DFT results

1. Li2 N2 U1 (11-20) (P-3m1), 6.9 Å film: DFT-r2SCAN surface formation energy 1.10 J/m^2
2. Cd3Hg2STe4 (R3m): DFT-HSE06 calculated bandgap energy 0.59 eV
3. HgO (P3221), Pb substituting for Hg, 1 in 12: PBE0 calculated largest eigenvalue gap in the neighborhood of the Fermi level 2.550 eV, calculated E_gap (HOMO-LUMO) 2.550 eV [lab value: undoped HgO (Pnma): band gap = 1.9 eV (powder)]
4. Fe1 Ga3 Sc4 (P4/mmm): HLE17 electronic DOS in a window of about ±0.2 eV centered on the Fermi energy 0.434 states/eV per atom
5. Ag1 Nb1 Se3 (Cmcm): DFT-HSE06 (remark: doubtful: it includes the strain energy of another functional's geometry) ΔHf -0.66 eV atom⁻¹
6. Mg2 O4 Si1 (P-3m1): BLYP calculated largest eigenvalue gap in the neighborhood of the Fermi level 5.070 eV, calculated E_gap (HOMO-LUMO) 5.070 eV [lab value: Mg2 O4 Si1 (forsterite, Pnma): band gap = 8.4 eV (single crystal)]
7. As1 Fr1 Sn1 (10-10) (P6_3mc), 7.3 Å film: DFT-r2SCAN surface formation energy 0.41 J/m^2
8. Ir4Cu3O12 (Im-3), neutral Ir interstitial, 38-atom cell: MS-PBEl electronic DOS in a window of about ±0.4 eV centered on the Fermi energy 0.600 states/eV per atom
9. Ag2CdSiS3Te (Cm): DFT-HSE06 minimum nearest-neighbour distance 2.132 Å
10. In3 Ru1 (100) (Pnma), 10.9 Å film: HISS calculated bandgap energy 0.00 eV
11. Pd4 Pt1 Rh1 (C2/m): PET-MAD-S 1.6 (machine-learned potential) ΔHf 0.04 eV atom⁻¹
12. Mg4 Sr1 Zn1 (Pmma), neutral Sr-on-Mg antisite (next to 8 Mg, 2 Sr and 2 Zn), 24-atom cell: DFT-PBEsol electronic DOS in a window of about ±0.4 eV centered on the Fermi energy 0.510 states/eV per atom
13. In3 Rh2 Ti3 (P-62m), neutral In-on-Ti antisite, 24-atom cell: optPBE-vdW electronic DOS in a window of about ±0.4 eV centered on the Fermi energy 0.679 states/eV per atom
14. Cr2 Ge1 Mn1 S6 (R3), neutral interstitial Cu, 30-atom cell, from the pure elements: MACE-MPA-0 (machine-learned potential) defect formation enthalpy ΔHf 0.39 eV
15. Y3PtIn5 (P-62m), (10-10) surface, 6.4 Å film: DFT-PBEsol WF 3.72 eV
16. Ga1 Ge1 Mn4 (Cmcm): HISS (remark: doubtful: it includes the strain energy of another functional's geometry) mixing energy relative to Mn2Ge and Mn2Ga in the I4/mmm structure -24.69 meV/atom
17. Sr2Rh3Sb4 (Fmmm), (001) surface, 19.9 Å film: HSEsol WF 3.66 eV
18. ordered In4.5Ga0.5Sn (Pmmm): DFT-r2SCAN (remark: doubtful: the k-mesh, or the interpolation on it, may be too coarse) electronic DOS in a window of about ±0.4 eV centered on the Fermi energy 0.368 states/eV per atom
19. Cs2 F5 Mo1 O1 (100) (I4mm), 12.9 Å film: DFT-HSE06 ionization energy 5.83 eV
20. Nb24Te7Br (Pmmm), middle pair: DFT-PBEsol electronic DOS in a window of about ±0.4 eV centered on the Fermi energy 0.545 states/eV per atom
21. Gd1 In1 Ni3 Pd1 (R3m): DFT-PBEsol net spin moment 1.16 μB/atom
22. Ge1 Nb2 Si1 W1 (Pmc2_1): MACE-MPA-0 (machine-learned potential) bulk elastic modulus 212 GPa
23. Cd3 Mg3 S5 Se1 (Pm), Bi substitutional on Mg (site 3 of 3), 1 in 6: DFT-HSE06 calculated largest eigenvalue gap in the neighborhood of the Fermi level 1.062 eV, calculated E_gap (HOMO-LUMO) 0.489 eV, net spin magnetization integrated over the cell 1 μB, max. atomic spin moment ms 0.338 μB
24. TiMoSe2Te2 (P3m1), I substituting for Te (next to 3 Mo), 12.5% I: rev-vdW-DF2 electronic DOS in a window of about ±0.4 eV centered on the Fermi energy 0.609 states/eV per atom
25. MoRh4 (I4/m): optB86b-vdW (remark: doubtful: it includes the strain energy of another functional's geometry) ΔHf -0.14 eV atom⁻¹
26. BaAg4Sb2 (P42/mnm): WC electronic DOS in a window of about ±0.4 eV centered on the Fermi energy 0.257 states/eV per atom
27. BaPd2Ga (R-3m), (11-20) surface, 6.6 Å film: DFT-r2SCAN electronic DOS in a window of about ±0.2 eV centered on the Fermi energy 0.450 states/eV per atom
28. ordered Hf0.5Zr0.25Ti0.25Se2 (P2/m), isolated sheet, 1 layer: PET-OMat-S (machine-learned potential) (remark: doubtful: it includes the strain energy of another functional's geometry) ΔHf -1.28 eV atom⁻¹
29. Ni4 Sb4 Ti1 Zr2 (I-42m), neutral Ti-on-Zr antisite, 33-atom cell, from the pure elements: DFT-HSE06 (remark: doubtful: it includes the strain energy of another functional's geometry) defect formation enthalpy ΔHf 0.55 eV
30. ordered Ga0.5Al0.5As0.5Sb0.5 (P1), neutral Sb-on-As antisite (site 2 of 3), 36-atom cell, from the pure elements: DFT-HSE06 (remark: doubtful: it includes the strain energy of another functional's geometry) defect formation enthalpy ΔHf 0.52 eV
31. Au5 Cu1 (P-62m), neutral Au vacancy defect (next to 10 Au and 2 Cu), 36-atom cell, Cu-rich: DFT-PBEsol defect formation enthalpy ΔHf 0.66 eV
32. Fe4 Si4 Y3 (I-43m), neutral Y-on-Fe antisite, 33-atom cell: DFT-PBEsol electronic DOS in a window of about ±0.4 eV centered on the Fermi energy 0.697 states/eV per atom